Calculated properties

LAK run on AlB2-type NbB₂ [P6/mmm] finished: near-Fermi-level density of states (DOS, window half-width ≈ 0.2 eV) = 0.356 states/eV per atom, mean carrier speed at the Fermi energy = 8.156 10⁵ m/s
rMS-RPBEl run on Zn₃CoBa [Pm-3m] finished: near-Fermi-level density of states (DOS, window half-width ≈ 0.2 eV) = 0.497 states/eV per atom
GGA-PBEsol run on InHf₂Si₂ [Immm], with the lattice vectors of Hf₂AlSi₂ finished: near-Fermi-level density of states (DOS, window half-width ≈ 0.2 eV) = 0.366 states/eV per atom
HSE run on Co₃Fe₂Mn [C2/m] finished: near-Fermi-level density of states (DOS, window half-width ≈ 0.2 eV) = 0.267 states/eV per atom, spin polarization around the Fermi energy = -31.82 %, largest on-site spin moment = 3.488 Bohr magnetons
DFT-LDA run on PtCuAl [Imma] finished: near-Fermi-level density of states (DOS, window half-width ≈ 0.2 eV) = 0.372 states/eV per atom
optB88-vdW run on AlRe₅ [Cmmm] finished: near-Fermi-level density of states (DOS, window half-width ≈ 0.2 eV) = 0.983 states/eV per atom
vdW-DF3-opt1 run on NiAu₅Sb [P4/mmm] finished: near-Fermi-level density of states (DOS, window half-width ≈ 0.2 eV) = 0.530 states/eV per atom
HSE run on fct PtCo, [100], [001] shear strain component = +2.25% (remark: doubtful: it relaxed to a cell whose proportions differ from the given one's by over 8%) finished: near-Fermi-level density of states (DOS, window half-width ≈ 0.2 eV) = 0.295 states/eV per atom, spin polarization around the Fermi energy = -25.80 %, largest on-site spin moment = 2.496 Bohr magnetons, energy difference ΔE with respect to the unstrained lattice = -2.698 meV per atom, shear stress τ = 1.736 GPa [measured: PtCo (P4/mmm): ordered moment 1.7 μB (for Co, on a powder)]